First-principles data

lanthanum rhodium germanide (LaRh6Ge4) in P-6m2; r²SCAN; a: 7.173 Å; lattice parameter c: 3.886 Å [lab value: a = 7.158, c = 3.873 Å (X-ray diffraction)]
STeW in Pmma, 2D slab, 1 layer; rVV10; cleavage energy: 0.46 J m⁻²